DFT results

HSE06 run on Hf3TiCN3 (Pmm2) finished: computed bandgap = 0.0 eV
LDA run on Sb2S3 (P21/c), +0.8% biaxial strain in the (010) plane finished: computed bandgap = 1.4 eV; vs expt.: unstrained Sb2S3 (antimonite, Pnma): band gap = 1.7 eV
mTASK run on magnesium aluminate spinel (Fd-3m, #227) finished: computed bandgap = 8.3 eV
RS-DDH run on rhombohedral Li2HfI6 (R-3, #148) finished: computed bandgap = 3.7 eV
HSE03 run on trigonal Ta5Mo (P-3m1, #164) finished: computed bandgap = 0.0 eV
HSE06 run on trigonal In2Al4P3As3 (P3m1, #156) finished: computed bandgap = 2.1 eV
LDA run on cubic distrontium germanide (Fm-3m, #225), -0.5% uniaxial strain along [111] finished: computed bandgap = 0.2 eV
LDA run on tetragonal Sr2AuSb (P4/mmm, #123) finished: computed bandgap = 0.0 eV
HSE06 run on monoclinic Mg4NbVAs6 (Cm, #8) finished: computed bandgap = 0.0 eV
PBEsol run on tetragonal TiZn2Ga (P4/mmm, #123) finished: computed bandgap = 0.0 eV
B1WC run on stishovite (SiO2) (P42/mnm), -3% uniaxial strain along [100], other dimensions held finished: computed bandgap = 7.8 eV; vs expt.: unstrained SiO2 (P42/mnm): optical gap = 8.75 eV (single crystal, 290 K, optical absorption threshold)
HSE06 run on cubic hafnium pyrovanadate (Pa-3, #205) finished: computed bandgap = 4.1 eV
rev-vdW-DF2 run on orthorhombic Y3Au3Ag3Al2Ga (Imm2, #44), +3.6% uniaxial strain along [001] finished: computed bandgap = 0.0 eV
TM run on tetragonal TiRuPtAl (I-4m2, #119) finished: computed bandgap = 0.0 eV
HSE06 run on RuRhInSn (F-43m) finished: computed bandgap = 0.0 eV
optB86b-vdW run on trigonal Ga6P2As3Sb (P3m1, #156), on the lattice of Al6P2As3Sb finished: computed bandgap = 0.0 eV